- tetragonal ordered Mg0.5Cd0.5Se (P-4m2, #115): r2SCAN+rVV10 net magnetic moment μ 0.00 Bohr magnetons per atom
- orthorhombic BaSc2Te4 (Pnma, #62): r2SCAN+rVV10 volume 32.0 A^3/atom
- tetragonal Sr5Ag2O8 (I4/mmm, #139): HSE06 calculated E_g 2.31 eV
- (110)-oriented chalcopyrite LiGaTe2 surface: band alignment in G0W0 (on r2SCAN's bands) (remark: about 0.3 eV more on a face of like energy) CBM energy above the H⁺/H₂ redox level at pH 7 (G₀W₀) 0.46 eV, lower of the G0W0 driving forces for HER and OER on the most stable facet at pH 7 0.46 eV
- tetragonal Fe3Rh4Si (I4/mmm, #139): r2SCAN calculated E_g 0.00 eV
- orthorhombic Ti3GaC (Cmcm, #63): r2SCAN rigidity modulus 115 GPa, Young's modulus of elasticity 277 GPa
- orthorhombic AlSbO4 (Pbcn, #60): r2SCAN volume 9.9 A^3/atom
- (112)-oriented tetragonal SrAl4 surface (I4/mmm, #139): r2SCAN electron work function 3.80 eV; vs measured: SrAl4 (body-centred tetragonal, I4/mmm): work function = 3.05 eV (film, (001) face, UPS secondary electron cutoff)
- orthorhombic Ca4(CN2)N2 (Pnma, #62): r2SCAN+rVV10 ρ 2.73 g/cm³, formation energy ΔE_cp relative to the most competing phases -13 meV per atom, cohesive energy per atom 5.03 eV per atom
- tetragonal Ag2MgSiS4 (I-42m, #121): a hybrid's calculation of manganese's light (HSE06 ΔSCF on r2SCAN+U's structure, scaled to measurement) E_em(Mn²⁺) 1.961 eV
- zircon-type YAsO4, N_i defect: r2SCAN excess volume of the cell with one added N atom over the pristine cell 8.0 Å3, total magnetic moment of the cell with one extra N atom relative to the pristine cell 1 μB
- (001)-oriented tetragonal YPt5Si surface (P4/mmm, #123): r2SCAN electron work function 5.16 eV
- cubic Mg6Ga7O16 (I-43d, #220): r2SCAN volume 13.8 A^3/atom
- monoclinic Ni3Pd4 (C2/m, #12): r2SCAN ρ 10.73 g/cm³, formation energy ΔE_cp relative to the most competing phases 50 meV per atom, cohesive energy per atom 4.30 eV per atom, N(E_F) 1.01 per eV per atom
- orthorhombic ZnSnN2 (Pna21, #33): r2SCAN volume 13.5 A^3/atom
- (010)-oriented orthorhombic CaYNi surface (Cmcm, #63): RPBE ΔE_H (RPBE) -0.46 eV, CH3 adsorption energy (RPBE) 0.49 eV, RPBE adsorption energy difference ΔE_H − ΔE_CH3 -0.95 eV